At the G0W0 with spin-orbit coupling level, Cd3BeSe4 (I-42m) shows a calculated E_gap of 2.22 eV.

At the r²SCAN level, orthorhombic Ba2Nb2O7 (010) (Cmc2_1, #36) shows an ionisation energy of 6.96 eV.

At the r2SCAN+rVV10 level, rhombohedral Bi2Se3 (01-15) (R-3m, #166) shows an ionisation energy of 4.93 eV.

At the rVV10 level, hexagonal Ni2SbTe2 (P6_3/mmc, #194) shows a V/N of 22.1 Å³ per atom. As measured, it has a volume of 20.63 Å³/atom (diffraction).

According to r²SCAN, a neutral C vacancy in TiMoC2 (R-3m) has a vacancy-induced change in total magnetic moment of 0.00 μB.

According to r2SCAN+rVV10, monoclinic Ba3SrMg2Si4O14 (Cm, #8) has a net spin moment of 0.00 Bohr magnetons per atom.

At the r²SCAN level, an oxygen interstitial defect (O_{i}) in monoclinic CaAu3Ga3 (P2_1/m, #11) shows a volume change on inserting one O atom of 13.4 Å³ and a change in total magnetic moment of the cell on adding one O atom of 0.00 μB.

At the HSE06 level, chalcopyrite MgSiP2 (I-42d, #122) shows a calculated smallest valence-to-conduction band separation at the same k-point of 1.96 eV. As measured, MgSiP2 (I-42d) has a band gap of 2.34 eV (chalcopyrite, UV-vis-NIR transmittance).

At the DD-r2SCANH with spin-orbit coupling level, orthorhombic KBaAsO4 (Pnma, #62) shows a calculated E_gap of 8.07 eV.

According to r²SCAN, tetragonal Ti5FeSb2 (I4/mcm, #140) has a K0 of 123 GPa.

According to r²SCAN, monoclinic LaV3O9 (001) (P2_1/m, #11) has an E_surf of 0.41 J/m2.

At the r2SCAN+rVV10 level, orthorhombic Zr3CBi (010) (Cmcm, #63) shows a workfunction of 4.18 eV.

According to r²SCAN, the (103) surface of Pr2AuP3 (Pnma) has a workfunction of 3.90 eV.

According to r²SCAN, SrAl2 (Imma) has an E_form of the lowest-energy stoichiometric antisite pair of 3.39 eV.

At the r2SCAN+U level, orthorhombic Ni4Nb2O9 (Pbcn, #60) shows a largest local moment of 1.67 μB, a μ0M of 0.00 T and an energetic preference for ferromagnetism over the lowest-lying alternative ordering of -15 meV per magnetic atom.

According to r2SCAN+rVV10, chalcopyrite CuGaS2 (102) has an E_surf of 0.77 J/m2.

At the r²SCAN level, Sr5Sn3 (I4/mcm) shows a density of 4.33 g cm⁻³, a formation energy with respect to competing phases of 4 meV atom⁻¹, an E_coh of 3.09 eV/atom and a density of states at the Fermi level of 0.16 per eV per atom.

At the r²SCAN level, the (100) surface of ZrTiIr (Pnma) shows an E_surf of 2.14 J/m2.

At the r²SCAN level, the (114) surface of NaAg7Ta4Nb4O24 (I4mm) (remark: may be polar) shows an E_surf of 1.92 J/m2.

At the r²SCAN level, tetragonal Ta5Nb3 (104) (P4/mmm, #123) shows an E_surf of 2.43 J/m2.

At the r²SCAN level, triclinic CaMn4O8 (P-1, #2) shows a largest local moment of 3.18 μB, a μ0M of 0.00 T and an energetic preference for ferromagnetism over the lowest-lying alternative ordering of -57 meV per magnetic atom.

According to r²SCAN, monoclinic La2O2(O2) (C2/m, #12) has a density of 6.10 g cm⁻³, a formation energy with respect to competing phases of -67 meV atom⁻¹ and an E_coh of 6.35 eV/atom.

At the r²SCAN level, orthorhombic MgZr2O5 (Cmcm, #63) shows a net spin moment of 0.00 Bohr magnetons per atom.

At the r²SCAN level, triclinic Ni2Ir13 (P-1, #2) (remark: the magnetic order is undecided) shows a net spin moment of 0.12 Bohr magnetons per atom.